First-principles data

Compound & Space group & Case & Functional & Remark & Result & expt. \\
\hline
A15 Mo3Pt & Pm-3n & - & DFT (PBEsol) & - & atomic volume 15.2 Å³ per atom & volume 15.50 Å³/atom (diffraction) \\
Sr4Ir4Ga2SiGe & I4mm & +2.4% uniaxial strain along [100] & r2SCAN meta-GGA & - & lattice parameter c 15.10 Å; calculated density 8.004 g/cm3; average nearest-neighbor distance 2.700 Å; shortest Si nearest-neighbour distance 2.405 Å; d$_{max}$ from Si to its first coordination shell 2.405 Å; avg. transverse strain ε$_{T}$ -0.811 % & - \\
Mg2AlBiO6 & R3 & - & r2SCAN meta-GGA & doubtful & directional harmonic mean hole mass ⟨1/m$_{h}$*⟩⁻¹ 2.215 m_e & - \\
Ru$_{7}$PtNi$_{2}$ & P3m1 & - & r2SCAN meta-GGA & - & lattice parameter a 2.691 Å; lattice parameter c 21.04 Å; calculated density 12.83 g/cm3; average nearest-neighbor distance 2.578 Å & - \\